formula & space group & case & experiment & theory & remark & result \\
\hline
AgCuSe$_2$ & P4$_2$/ncm, #138 & - & - & HSE & - & computed band gap 0.8 eV \\
cubic In$_2$Ge$_2$O$_7$ & - & - & In2Ge2O7 (C2/m): band gap = 4.43 eV & HSE & - & computed least direct gap 3.16 eV \\
TiGa$_{15}$Bi$_8$P$_8$ & C2, #5 & - & - & r²SCAN+rVV10 & the magnetic order is undecided & magnetic moment 0.0 μB per atom \\
TbMgGa & P-62m, #189 & - & - & r²SCAN+rVV10 & - & formation energy -0.6 eV per atom \\
MgHg4Te5 & I-4 & - & - & the study of doping limits (r²SCAN+rVV10, against HSE06's band edges) & - & p-type doping limit above the valence-band top -0.07 eV; n-type doping limit below the conduction-band bottom -0.28 eV \\
Mg2SnS4 & Pnma & - & band gap = 2.05 eV (orthorhombic, approximate) & HSE & - & computed band gap 3.2 eV \\
LaHgGa & P-6m2, #187 & - & - & r²SCAN & - & computed band gap 0.0 eV \\
La$_4$Ge$_7$ & C222$_1$, #20 & (110) surface plane & - & r²SCAN & - & adsorption energy of whole NH3 in r2SCAN -0.91 eV \\
Ca$_2$MgGe$_2$ & C2/m, #12 & - & - & r²SCAN & - & magnetic moment 0.0 μB per atom \\
Tl2Mn2O7 & Fd-3m & (211) surface & - & r²SCAN & - & work function 5.5 eV \\
In$_4$Sn$_3$O$_{12}$ & P-1, #2 & point defect $\mathrm{As_{i}}$ & - & r²SCAN, against HSE06's band edges & - & defect's deepest level, from the nearer band edge 0.26 eV \\
TiNiAs & Pnma, #62 & - & - & r²SCAN & - & formation energy -0.8 eV per atom \\
Cs$_2$HgTe & Fm-3m, #225 & - & - & r²SCAN+rVV10 & - & bulk modulus 15 GPa \\
Ni$_{15}$Ti$_4$O$_{24}$ & P-3m1, #164 & - & - & r²SCAN+U & - & bulk modulus 194 GPa \\
La$_{31}$Y & Pm-3m, #221 & - & - & r²SCAN & - & bulk modulus 23 GPa \\
D022 VNi3 & I4/mmm & - & - & r²SCAN & - & magnetic moment 0.0 μB per atom \\
Na$_2$AgIn$_2$ & R-3m, #166 & - & - & r²SCAN & - & bulk modulus 33 GPa \\
Cu$_5$Al$_3$ & Cmmm, #65 & (221) surface plane & - & r²SCAN & - & surface energy 1.4 J/m² \\
LiBaSb & P6$_3$/mmc, #194 & point defect $\mathrm{Va_{Sb}}$ & - & the study of a defect in HSE06 (in r²SCAN+rVV10's lattice) & - & distance of the Sb vacancy's deepest level from a band edge, by HSE06 0.40 eV \\
MgP$_2$ & Pna2$_1$, #33 & - & - & r²SCAN & - & formation energy -0.5 eV per atom \\
SnGe$_2$O$_6$ & P4$_2$/mnm, #136 & - & - & the study of doping limits (r²SCAN, against HSE06's band edges) & - & p-type doping limit above the valence-band top 0.65 eV; n-type doping limit below the conduction-band bottom -1.57 eV; lower doping limit -1.57 eV \\
SbTe$_2$ & P-3m1, #164 & (20-21) surface plane & - & r²SCAN+D4 & - & work function 4.8 eV \\
SrPrScO$_4$ & P2$_1$2$_1$2$_1$, #19 & (001) surface plane & - & r²SCAN & - & surface energy 1.0 J/m² \\
BiS$_2$ & C2/m, #12 & - & band gap = 1.1 eV (monoclinic high-pressure phase, powder, UV-Vis-NIR spectroscopy) & HSE06+D3 & - & computed least direct gap 1.85 eV; computed band gap with spin-orbit coupling 1.23 eV; density 6.73 g/cm³; energy above competing phases 3 meV/atom \\